DFT results

| compound | space group | system | method | remark | result | observed |
|---|---|---|---|---|---|---|
| yttrium scandium gallium oxide Y3ScGa4O12 | Pm, no. 6 | - | DFT (r2SCAN) | - | volume 10.7 Å³/atom | - |
| Hf-Fe-Ir compound HfFe6Ir | P4/mmm, no. 123 | lattice parameters set to VFe6Ir values | WC | doubtful | magnetocrystalline anisotropy (positive for an easy axis) 0.050 meV/atom; magnetocrystalline anisotropy per volume (positive for an easy axis) 0.694 MJ/m³ | - |
| W-Ni compound WNi3 | P63/mmc, no. 194 | - | DFT (r2SCAN) | - | volume 11.7 Å³/atom | - |
| K2RuCl6 | P-3m1 | - | DFT (LDA) | doubtful: it includes the strain energy of another functional's geometry | formation energy -1.37 eV/atom | - |
| Hf-Zr-V-Bi compound Hf3Zr3VBi2 | P-62m, no. 189 | - | PET-OMat-S (machine-learned potential) | without LO-TO splitting | highest zone-center phonon frequency 281 cm-1 | - |
| francium potassium sodium antimonide FrKNaSb | P-3m1, no. 164 | lattice parameters set to FrRbNaSb values | PET-MAD-S 1.6+D3(BJ) (machine-learned potential) | - | shear modulus (Hill average) 8.99 GPa; Young's modulus (Hill average) 20.67 GPa; elastic constant C11 24.91 GPa; elastic constant C12 5.56 GPa; elastic constant C13 4.13 GPa; elastic constant C33 14.36 GPa | - |
| lanthanum lutetium antimonide La5LuSb6 | C2/m, no. 12 | - | DFT (r2SCAN) | - | mean distance from the Lu site to its 6 nearest neighbours 3.149 Å | - |
| calcium hafnium titanium oxide Ca2HfTiO6 | P4/mbm, no. 127 | - | hybrid DFT (HSE06) | - | calculated band gap 3.76 eV | - |
| Mg2ZrRu4Ge | P4/mmm | - | hybrid DFT (HSE06) | - | elastic constant C33 294.6 GPa; elastic constant C44 89.22 GPa; Poisson's ratio (Hill average) 0.297; longitudinal speed of sound in a polycrystal 5.846 km/s; transverse speed of sound in a polycrystal 3.141 km/s; elastic Debye temperature 425.4 K | - |
| CdZn3Se3Te | Ima2, no. 46 | - | DFT (r2SCAN) | - | formation energy -0.73 eV/atom | - |
| Pt3TeS3Se2 | P3m1, no. 156 | (0001) plane strained biaxially by -3% | r2SCAN+D3(BJ) | - | lattice constant a 3.588 Å; lattice constant c 16.37 Å; density 8.799 g/cm³; mean distance to the nearest neighbour 2.449 Å; shortest distance from Pt to its first shell of neighbours 2.407 Å; longest distance from Pt to its first shell of neighbours 2.600 Å | - |
| Ru5Mn3 | I4/mmm | - | DFT (LDA) | not the ground state | density of states within about 0.2 eV of the Fermi level 1.227 states/eV per atom; spin polarisation near the Fermi level 5.45 %; largest spin moment on one atom 1.653 μB | - |
| silicon disulfide (SiS2) | C2/c, no. 15 | - | MACE-MPA-0 (machine-learned potential) | - | formation energy -0.44 eV/atom | SiS2 (Ibam): formation enthalpy = -0.88 eV/atom (298 K, thermochemical tables) |
| calcium tungsten nitride Ca3W2N6 | I4/mmm, no. 139 | (001) plane strained biaxially by -1% | DFT (r2SCAN) | - | lattice constant a 3.854 Å; lattice constant c 19.89 Å; density 6.429 g/cm³; mean distance to the nearest neighbour 2.047 Å; shortest distance from W to its first shell of neighbours 1.820 Å; longest distance from W to its first shell of neighbours 1.973 Å | - |
| cesium indium fluoride Cs2InF5 | P4/mmm, no. 123 | (001) plane strained biaxially by +1.5% | SevenNet-0 (machine-learned potential) | - | energy relative to the unstrained cell 0.995 meV/atom; mean in-plane stress, positive in tension 0.417 GPa | - |
| lanthanum gold aluminum oxide LaAu2AlO4 | C2/m, no. 12 | - | hybrid DFT (HSE06) | - | calculated band gap 2.29 eV | - |
| carbon disulfide (CS2) | Cmce, no. 64 | (001) plane strained biaxially by -2.4% | r2SCAN+rVV10 | - | volume 24.9 Å³/atom | - |
| Hf-Mn-Mg compound HfMn3Mg8 | P3m1, no. 156 | - | PBEsol+DMFT | - | largest lasting moment of a d shell in the paramagnet 3.851 μB; largest instantaneous moment of a d shell 3.892 μB | - |
| Ti-Cu-Al compound Ti2CuAl4 | R-3m, no. 166 | lattice parameters set to Pt2CuAl4 values | DFT (r2SCAN) | - | density of states within about 0.2 eV of the Fermi level 0.491 states/eV per atom | - |
| Hg-In-Ga compound Hg2InGa4 | C2/m, no. 12 | - | vdW-DF3-opt1 | doubtful: it includes the strain energy of another functional's geometry | formation energy 0.04 eV/atom | - |
| niobium molybdenum tin germanide Nb3Mo3SnGe | R3, no. 146 | - | WC | - | formation energy -0.21 eV/atom | - |
| H4CoO2Br2 | C2/m, no. 12 | - | DFT-PBEsol | doubtful: the cells may differ in a second way, such as a distortion that only some of them made, so their differences needn't come from the stated change | lattice constant a 8.981 Å; lattice constant b 8.315 Å; lattice constant c 3.714 Å; density 3.291 g/cm³; β of the conventional cell 112.0 ° | density = 3.388 g/cm³ (single crystal, 298 K, X-ray density, X-ray Weissenberg) |
| calcium rhodium aluminum oxide Ca2RhAlO6 | C2/m, no. 12 | - | DFT-PBEsol | - | density of states within about 0.2 eV of the Fermi level 0.579 states/eV per atom; spin polarisation near the Fermi level -9.73 %; largest spin moment on one atom 0.476 μB | - |
| Ag2B2SSe3 | P1 | P1 order with 42% unlike pairs | PET-OMat-S (machine-learned potential) | - | volume 18.6 Å³/atom | - |